Simulation summary

- monoclinic Sn4STe3 (space group Pm): DFT (PBEsol) crystal density 6.258 g/cm^3, avg. NN distance rNN 2.938 Å, cell parameter a 7.548 Å, b-axis length 4.352 Å, c-axis lattice parameter 7.627 Å, β (conventional cell) 109.6 degrees
- In2PAs (space group R3m): PW91 formation energy from the elements -0.3 eV atom⁻¹
- fluorite-type cobalt disilicide (space group Fm-3m), -1.2% uniaxial strain along [111]: DFT (PBEsol) volume 12 Å³/atom; vs lab value: unstrained CoSi2 (Fm-3m): volume 12.87 Å³/atom (diffraction)
- MnCoNi6 (space group Pmm2), +3% uniaxial strain along [001]: DFT (PBE) cell parameter a 4.050 Å, b-axis length 4.966 Å, c-axis lattice parameter 4.494 Å, crystal density 8.560 g/cm^3, avg. NN distance rNN 2.459 Å, distance from nickel to the closest atom in its first coordination shell 2.422 Å
- tetragonal Ga2AlAs3 (space group I-4m2), +1% biaxial strain in the (001) plane: DFT (PBEsol) computed minimum vertical band gap 0.467 eV
- AuAlCl4 (space group C2/m), at 3 GPa: PBE+D3(BJ) maximum distance from Al to its first-shell neighbors 2.343 Å, volume strain εV -11.77 %
- tetragonal K2Ag2SeTe (space group P4mm): PET-MAD-S 1.6 (machine-learned potential) wavenumber of the lowest-lying optical phonon at the Brillouin zone centre (negative if imaginary) 38.30 cm-1
- Ga3AlP4 (space group Cm): HSE06@PBE computed minimum vertical band gap 2.252 eV
- trigonal Sc2CS (space group P3m1), -0.75% biaxial strain in the (0001) plane: DFT (PBE) strain energy 0.825 meV/atom, average of the two in-plane principal stresses (tension taken as positive) -0.763 GPa
- orthorhombic HfZrTi2Ge4Si4 (space group C222), -1.5% uniaxial strain along [010]: r2SCAN meta-GGA cell parameter a 8.658 Å, b-axis length 8.716 Å, c-axis lattice parameter 5.057 Å, crystal density 6.687 g/cm^3, avg. NN distance rNN 2.605 Å, distance from titanium to the closest atom in its first coordination shell 2.628 Å
- orthorhombic tridymite (silica) (space group C2221), +4.5% uniaxial strain along [010], other dimensions held: HSE06@PBE computed bandgap energy 7.3 eV; vs lab value: unstrained SiO2 (phase not stated): band gap 9.0 eV (300 K)
- monoclinic Tl2ZnHfS4 (space group C2/m): HSE06 hybrid DFT computed bandgap energy 1.7 eV
- trigonal HfMoN2 (space group P-3m1): DFT (PBEsol) crystal density 11.75 g/cm^3, avg. NN distance rNN 2.207 Å, cell parameter a 2.926 Å, c-axis lattice parameter 5.761 Å, average Hf-site bond length (6 nearest neighbors) 2.248 Å
- hexagonal InGaS2 (space group P-6m2), on the lattice of InGaSe2: HSE06@PBE computed minimum vertical band gap 1.193 eV
- orthorhombic CaSrHf2O6 (space group Pmm2): DFT (PBE) volume 14 Å³/atom
- tetragonal B2SbP (space group P-4m2): DFT (PBEsol) elastic Debye temperature θD 635.0 K
- monoclinic In2Ga3AlAs6 (space group Cm), +2% uniaxial strain along [100], other dimensions held: DFT (PBEsol) (remark: doubtful: the gap is so narrow that the bands may be crossed or inverted) computed minimum vertical band gap 0.025 eV
- tetragonal Ba4BiSb (space group I4mm), -2.4% biaxial strain in the (001) plane: DFT (PBE) density of states within about 0.2 eV of the Fermi energy 0.662 states/eV per atom, strain energy 6.739 meV/atom, average of the two in-plane principal stresses (tension taken as positive) -1.017 GPa
- CaRu2PAs (space group I4mm), on the lattice of CaFe2PAs: PW91 computed bandgap energy 0.0 eV
- SrHfRu6Si4 (space group P6/mmm): DFT (PBEsol) formation energy from the elements -0.4 eV atom⁻¹
- hexagonal NaNbS2 (space group P63/mmc), -1.2% biaxial strain in the (10-10) plane: HSE06@PBE computed bandgap energy 1.0 eV
- BaPtPb (space group P-6m2): DFT (PBEsol) crystal density 10.13 g/cm^3, avg. NN distance rNN 3.022 Å, cell parameter a 4.775 Å, c-axis lattice parameter 4.478 Å, average Pb-site bond length (3 nearest neighbors) 2.757 Å
- cubic RuNi2Pb (space group Fm-3m): MS2 volume 14 Å³/atom
- gallium(II) sulfide, 2D form: DFT (PBEsol) E_vac − E_CBM 3.6 eV